{"compound": "tetragonal LaIr2Zn2", "space_group": "I4/mmm", "system": "shear strain of +5.4% between the [100] and [001] directions", "method": "HSE06 hybrid DFT", "computed band gap [eV]": 0.00}
{"compound": "orthorhombic SrV10O15", "space_group": "Cmce", "system": "uniaxial strain ∥ [010]: +2%", "method": "HSE06 hybrid DFT", "remark": "doubtful", "computed band gap [eV]": 0.33}
{"compound": "tetragonal ordered TiFeRhGa0.5Al0.5", "space_group": "P-4m2", "method": "DFT (PBEsol)", "shear modulus (Hill average) [GPa]": 116.6, "Young's modulus (Hill average) [GPa]": 296.7, "elastic constant C11 [GPa]": 373.3, "elastic constant C12 [GPa]": 134.1, "elastic constant C13 [GPa]": 142.2, "elastic constant C33 [GPa]": 365.6}
{"compound": "cubic PdAl2", "space_group": "Fm-3m", "system": "(110) in-plane biaxial strain of -1.5%", "method": "optB88-vdW", "density of states within about 0.2 eV of the Fermi level [states/eV per atom]": 0.385, "mean Fermi velocity [10⁵ m/s]": 10.46}
{"compound": "cotunnite (PbCl2)", "space_group": "Pnma", "method": "DFT-LDA", "electron effective mass [m_e]": 0.93}
{"compound": "rock-salt rubidium fluoride", "space_group": "Fm-3m", "system": "uniaxial strain ∥ [110]: +1%", "method": "GW (G₀W₀@PBEsol)", "computed smallest direct gap [eV]": 9.148, "lab value": "unstrained RbF (Fm-3m): band gap = 10.4 eV"}
{"compound": "triclinic CuGe2O5", "space_group": "P-1", "system": "constrained to the CdGe2O5 lattice", "method": "DFT (PBEsol)", "remark": "doubtful: the gap is so narrow that the bands may be crossed or inverted", "computed band gap [eV]": 0.03}
{"compound": "tetragonal AgPd5AlGa", "space_group": "I4mm", "method": "DFT (PBEsol)", "volume [Å³/atom]": 14.5}
{"compound": "monoclinic benzene (C6H6)", "system": "(001) in-plane biaxial strain of +3%", "method": "optB88-vdW", "remark": "doubtful", "hole mass (harmonic mean over directions) [m_e]": 2.889}
{"compound": "tetragonal RuPt4Ni3", "space_group": "I4/mmm", "method": "r2SCAN meta-GGA", "lattice constant a [Å]": 3.827, "lattice constant c [Å]": 14.76, "density [g/cm³]": 16.25, "mean distance to the nearest neighbour [Å]": 2.630}
{"compound": "BaTiSn2O6", "space_group": "P4mm", "method": "DFT (PBEsol)", "density [g/cm³]": 6.562, "mean distance to the nearest neighbour [Å]": 2.103, "lattice constant a [Å]": 4.006, "lattice constant c [Å]": 8.180, "mean distance from the Ti site to its 6 nearest neighbours [Å]": 1.977}
{"compound": "trigonal Nb2Mn", "space_group": "P-3m1", "method": "PET-OMat-S (machine-learned potential)", "shear modulus (Hill average) [GPa]": 58.42, "Young's modulus (Hill average) [GPa]": 158.8, "elastic constant C11 [GPa]": 259.1, "elastic constant C12 [GPa]": 147.9, "elastic constant C13 [GPa]": 157.6, "elastic constant C33 [GPa]": 247.2}
{"compound": "alpha-boron trioxide", "system": "uniaxial strain ∥ [0001]: -1.5%", "method": "DFT (PBEsol)", "volume [Å³/atom]": 9.0, "lab value": "unstrained B2O3 (P3121): volume = 9.05 Å³/atom (diffraction)"}
{"compound": "monoclinic neodymium disulfide", "space_group": "P21/c", "method": "HSE06 hybrid DFT", "magnetic moment [μB/atom]": 1.00}
{"compound": "orthorhombic Mn3Cu", "space_group": "Pmmn", "system": "uniaxial strain ∥ [001]: -2.25%", "method": "DFT (PBEsol)", "remark": "doubtful", "density of states within about 0.2 eV of the Fermi level [states/eV per atom]": 1.063, "spin polarisation near the Fermi level [%]": 13.05, "largest spin moment on one atom [μB]": 0.988, "energy relative to the unstrained cell [meV/atom]": 9.334, "uniaxial stress, positive in tension [GPa]": -8.834}
{"compound": "trigonal IrSF", "space_group": "P3m1", "method": "r2SCAN+rVV10", "remark": "doubtful", "electron effective mass [m_e]": 1.21}